Simulation summary

When ordered KAuI₀.₅Cl₁.₅ (space group #8) is calculated with PBEsol, the average high-frequency dielectric constant is 2.837 and the n_∞ (orientational average) is 1.684. When germania (space group #82) is calculated with HSE06, the cell volume per atom is 17.6 Å3/atom. Measurements on GeO2 (P42/mnm) find a volume of 9.23 Å³/atom (diffraction). We ran optB88-vdW on NNi₃Pt (space group #221) and found that its bulk modulus K is 228 GPa. When Co₂CuHf₃ (space group #123) is calculated with HSE06, the average DOS within approximately ±0.2 eV of the Fermi level is 0.658 states/eV per atom, the elastic constant C11 is 176.6 GPa, the elastic constant C12 is 201.5 GPa, the elastic constant C13 is 108.3 GPa, the elastic constant C33 is 257.7 GPa and the elastic constant C44 is 55.22 GPa. We ran r2SCAN on Cu₂S₃Si (space group #44) and found that its calculated lowest direct band-gap energy E_dir is 0.444 eV. Experimentally, Cu2S3Si (Cc) has a band gap of 2.56 eV (powder). We ran PBEsol on ordered Cs₀.₅Rb₀.₅PbCl₃ (space group #31) and found that its lowest ω_opt(Γ) (< 0 if imaginary) is 21.14 cm-1, its average high-frequency dielectric constant is 3.543 and its n_∞ (orientational average) is 1.882. We ran LDA on YInP2O8 (space group I-4m2) and found that its bulk modulus K is 164 GPa. When β-NOTa (space group #14) is calculated with PBEsol, the enthalpy of formation is -2.07 eV per atom. We ran r²SCAN+D3(BJ) on BrF₂K (space group #194) and found that its CBM effective mass is 1.07 m₀. We ran HSE06 on Ag₃AlZn₂ (space group #65) and found that its calculated bandgap is 0.00 eV. We ran PET-OMAD-S (machine-learned potential) on ordered Sc₀.₅Al₀.₅N (space group #129) (at a pressure of 1.5 GPa) (remark: without LO-TO splitting) and found that its ω_max(Γ) is 770 cm-1. We ran LDA on AlRh₃ (space group #221) (in the unit cell of Rh₃Ga) and found that its average DOS within approximately ±0.2 eV of the Fermi level is 0.944 states/eV per atom and its average Fermi velocity is 3.304 10⁵ m/s.